Simulation summary

With PET-OMat-S (machine-learned potential), we obtain for InGaAlP3 (P3m1) an enthalpy of formation of -0.4 eV/atom.
With DFT (PBE), we obtain for BPSe4 (I-4) an orientationally averaged effective hole mass (harmonic average) of 0.423 m_0.
Calculations on Ir2GeSi (Fm-3m) with r2SCAN+D3(BJ) yield an electronic DOS in a window of about ±0.2 eV centered on the Fermi energy of 0.490 states/eV per atom, a Fermi-surface average of vF of 6.135 10⁵ m/s, a spin polarization near the Fermi level of -11.68 % and a maximum spin magnetic moment on a single atom of 0.535 μ_B.
Calculations on ZrTaCu2 (P-6m2) with r2SCAN+SOC (remark: doubtful) yield a Fermi-surface average of vF of 3.297 10⁵ m/s.
Calculations on L10 TiAl (under 4 GPa pressure) with DFT (PBEsol) yield a volume per atom of 15 A^3/atom.
With DFT (r2SCAN), we obtain for CuTlTe2 (I-42d) a volume per atom of 31 A^3/atom.
Calculations on zinc-blende ZnS (under 2.5 GPa pressure) with PET-OMat-S (machine-learned potential) yield a volume per atom of 20 A^3/atom. Measurements on ZnS (F-43m) at ambient pressure find a volume of 19.09 Å³/atom (diffraction).
Calculations on tetragonal ZrH2 (under 10 GPa pressure) with DFT (PBEsol) (remark: without LO-TO splitting) yield a highest-frequency Γ mode without LO–TO splitting of 1376 cm^-1.